Simulation summary

HSE03 gives a two-dimensional structure of W$_2$Se$_3$Te a calculated widest band gap in the vicinity of the Fermi level of 0.248 eV and a calculated ε(lowest unoccupied) − ε(highest occupied) of 0.248 eV.
OFR2 gives the point defect Hg$_{Zn}$ in CsAuZnTe$_2$ [C2/m, no. 12] (1 in 6) a calculated widest band gap in the vicinity of the Fermi level of 1.246 eV and a calculated ε(lowest unoccupied) − ε(highest occupied) of 1.246 eV.
PBE0-1/3 predicts that the neutral point defect Sb$_{In}$ (site 1 of 4) in In$_4$GaPSb$_4$ [Cm, no. 8] (30-atom cell) has a calculated widest band gap in the vicinity of the Fermi level of 1.914 eV and a calculated ε(lowest unoccupied) − ε(highest occupied) of 1.914 eV.
HSE06+D3(BJ) predicts that a neutral Cl vacancy (site 1 of 2) in LaHCl2 [R3m] (28-atom cell) has a calculated widest band gap in the vicinity of the Fermi level of 3.679 eV, a calculated ε(lowest unoccupied) − ε(highest occupied) of 1.344 eV, a net μ$_{spin}$ per cell of 1 μB and a maximum local spin moment of 0.053 μB.
r2SCAN predicts that Cd$_3$ZnSe$_4$ [P$\bar{4}$3m, no. 215] has a calculated widest band gap in the vicinity of the Fermi level of 1.171 eV and a calculated ε(lowest unoccupied) − ε(highest occupied) of 1.171 eV.
HSE06 predicts that Nb$_2$Ru$_3$Sn$_2$ [R3m, no. 160] has a calculated widest band gap in the vicinity of the Fermi level of 0.738 eV and a calculated ε(lowest unoccupied) − ε(highest occupied) of 0.738 eV.
mBEEF gives Mo$_4$Se$_5$Te$_3$ [Cm, no. 8] a calculated widest band gap in the vicinity of the Fermi level of 0.910 eV and a calculated ε(lowest unoccupied) − ε(highest occupied) of 0.910 eV.
DSH predicts that Se substituting for Te (site 6 of 6) in Cd2ZnTe3 [P1] (1 in 12) has a calculated widest band gap in the vicinity of the Fermi level of 1.660 eV and a calculated ε(lowest unoccupied) − ε(highest occupied) of 1.660 eV.
r2SCAN gives CdZnSeTe [I2$_1$2$_1$2$_1$, no. 24] a calculated widest band gap in the vicinity of the Fermi level of 1.256 eV and a calculated ε(lowest unoccupied) − ε(highest occupied) of 1.256 eV.
HSE06 gives the point defect Br$_{Se}$ (6-fold site) in CsCuZrSe$_3$ [Cmcm, no. 63] (1 in 18) a calculated widest band gap in the vicinity of the Fermi level of 0.504 eV, a calculated ε(lowest unoccupied) − ε(highest occupied) of 0.503 eV, a net μ$_{spin}$ per cell of 1 μB and a maximum local spin moment of 0.375 μB.
r2SCAN gives the neutral point defect Va$_{Ti}$ in Ti$_2$VO$_6$ [P4$_2$/mnm, no. 136] (36-atom cell) a calculated widest band gap in the vicinity of the Fermi level of 1.516 eV and a calculated ε(lowest unoccupied) − ε(highest occupied) of 1.516 eV.
DD-RSH-CAM gives the point defect Cd$_{Hg}$ in MgHgTe$_2$ [Pmn2$_1$, no. 31] (1 in 8) a calculated widest band gap in the vicinity of the Fermi level of 1.635 eV and a calculated ε(lowest unoccupied) − ε(highest occupied) of 1.635 eV.
CAM-B3LYP gives the point defect Sb$_{N}$ in baddeleyite-type TaNO (1 in 16) (remark: doubtful: the cell isn't fully relaxed) a calculated widest band gap in the vicinity of the Fermi level of 4.388 eV and a calculated ε(lowest unoccupied) − ε(highest occupied) of 4.388 eV. In experiments on undoped TaNO (P21/c), the band gap is 2.37 eV (powder, optical).
SCAN0 gives BaAgSb [P$\bar{6}$m2, no. 187] (remark: doubtful) a calculated widest band gap in the vicinity of the Fermi level of 1.244 eV and a calculated ε(lowest unoccupied) − ε(highest occupied) of 1.244 eV.
HSE06 gives Pd substituting for Cu in KNa2Cu3P2 [R-3m] (1 in 12) a calculated widest band gap in the vicinity of the Fermi level of 0.842 eV and a calculated ε(lowest unoccupied) − ε(highest occupied) of 0.000 eV.
HSE12 gives the neutral point defect v$_{Se}$ (site 4 of 9) in Ta$_2$Se$_9$ [P$\bar{1}$, no. 2] (44-atom cell) (remark: doubtful: the cell, or its vacuum, may be too small for this result) a calculated widest band gap in the vicinity of the Fermi level of 1.245 eV and a calculated ε(lowest unoccupied) − ε(highest occupied) of 1.245 eV.
HSE06 predicts that a neutral Hg vacancy in CdHgSe2 [I-42d] (32-atom cell) has a calculated widest band gap in the vicinity of the Fermi level of 0.847 eV and a calculated ε(lowest unoccupied) − ε(highest occupied) of 0.000 eV.
HSE06 predicts that the neutral point defect Si$_{V}$ in MgVSiO$_5$ [Cc, no. 9] (32-atom cell) (remark: doubtful) has a calculated widest band gap in the vicinity of the Fermi level of 3.010 eV.
HISS predicts that the neutral point defect Va$_{O}$ (site 5 of 6) in Bi$_4$V$_2$O$_{11}$ [P$\bar{1}$, no. 2] (34-atom cell) has a calculated widest band gap in the vicinity of the Fermi level of 3.078 eV, a calculated ε(lowest unoccupied) − ε(highest occupied) of 3.078 eV, a net μ$_{spin}$ per cell of 2 μB and a maximum local spin moment of 1.558 μB.
HISS predicts that the point defect Au$_{Cu}$ in Ag$_3$CuF$_8$ [R$\bar{3}$m, no. 166] (1 in 4) has a calculated widest band gap in the vicinity of the Fermi level of 1.268 eV, a calculated ε(lowest unoccupied) − ε(highest occupied) of 0.049 eV, a net μ$_{spin}$ per cell of 0.000 μB and a maximum local spin moment of 1.314 μB.
HSE06+D3(BJ) gives the point defect I$_{At}$ (site 3 of 3) in TaAt$_4$ [C2/m, no. 12] (1 in 24) a calculated widest band gap in the vicinity of the Fermi level of 0.796 eV and a calculated ε(lowest unoccupied) − ε(highest occupied) of 0.796 eV.
vdW-DF2 predicts that Ga5Al3TeSe7 [P3m1] has a calculated widest band gap in the vicinity of the Fermi level of 0.433 eV and a calculated ε(lowest unoccupied) − ε(highest occupied) of 0.433 eV.
HSE06 gives a neutral Ga interstitial in InGa3P3Sb [Pmm2] (32-atom cell) a calculated widest band gap in the vicinity of the Fermi level of 0.620 eV and a calculated ε(lowest unoccupied) − ε(highest occupied) of 0.000 eV.
HISS predicts that Sr4RuGaO8 [Cmmm] (remark: not the ground state) has a calculated widest band gap in the vicinity of the Fermi level of 3.270 eV, a calculated ε(lowest unoccupied) − ε(highest occupied) of 3.270 eV and a maximum local spin moment of 1.884 μB.
r2SCAN+D3(BJ) gives the neutral point defect v$_{In}$ in In$_2$Al$_5$Sb$_7$ [I$\bar{4}$m2, no. 119] (28-atom cell) (remark: doubtful: the moment doesn't fit the electron count, so bands are partly filled on this k-mesh) a calculated widest band gap in the vicinity of the Fermi level of 0.759 eV and a calculated ε(lowest unoccupied) − ε(highest occupied) of 0.000 eV.
HSE06+D3(BJ) predicts that 1T-TiS$_2$ [P$\bar{3}$m1, no. 164] has a calculated widest band gap in the vicinity of the Fermi level of 0.422 eV and a calculated ε(lowest unoccupied) − ε(highest occupied) of 0.422 eV. In the lab, TiS2 (P-3m1) shows a band gap of 0.3 eV (give or take 0.1, an indirect gap, at an unstated temperature, by angle-resolved photoemission, on a nearly stoichiometric sample).
HSE06 gives Y$_2$NiZnO$_6$ [R$\bar{3}$, no. 148] a calculated widest band gap in the vicinity of the Fermi level of 2.723 eV and a calculated ε(lowest unoccupied) − ε(highest occupied) of 2.723 eV.
r2SCAN+D3(BJ) gives the point defect S$_{O}$ in FrHO [Cmc2$_1$, no. 36] (25% S) a calculated widest band gap in the vicinity of the Fermi level of 2.163 eV and a calculated ε(lowest unoccupied) − ε(highest occupied) of 2.163 eV.
rVV10 gives cinnabar (HgS) [P3$_2$21, no. 154] a calculated widest band gap in the vicinity of the Fermi level of 1.161 eV and a calculated ε(lowest unoccupied) − ε(highest occupied) of 1.161 eV. Measurements on it find a band gap of 2.0 eV (hexagonal, 300 K).
r2SCAN+rVV10 gives vanadium incorporated on the Ge sublattice in scheelite ZrGeO$_4$ (1 in 8) a calculated widest band gap in the vicinity of the Fermi level of 2.045 eV and a calculated ε(lowest unoccupied) − ε(highest occupied) of 0.778 eV.
r2SCAN predicts that the point defect Al$_{Ge}$ in chalcopyrite CdGeAs$_2$ (1 in 10) has a calculated widest band gap in the vicinity of the Fermi level of 0.220 eV and a calculated ε(lowest unoccupied) − ε(highest occupied) of 0.000 eV. As measured, undoped CdGeAs2 (I-42d) has a band gap of 0.53 eV.
evGW@r2SCAN gives a neutral O interstitial in CdZnS2 [P-4m2] (32-atom cell) a calculated widest band gap in the vicinity of the Fermi level of 2.442 eV and a calculated ε(lowest unoccupied) − ε(highest occupied) of 2.442 eV.